Cu2HgGeSe2Te2 (Fmm2) (-0.8% biaxial strain in the (010) plane) was studied in PET-OMAD-S (machine-learned potential), where its average volume per atom equals 25.1 Å3/atom. Within BEEF-vdW, In2AlGaSe4 (P1) is found to have an average volume per atom of 30.4 Å3/atom. Within SevenNet-l3i5 (machine-learned potential), purple plague (AuAl2) (Fm-3m) is found to have an average volume per atom of 18.6 Å3/atom. Experimentally, it has a volume of 18.00 Å³/atom (diffraction). Within DFT (LDA), InGaS2 (R3m) is found to have an average volume per atom of 22.7 Å3/atom.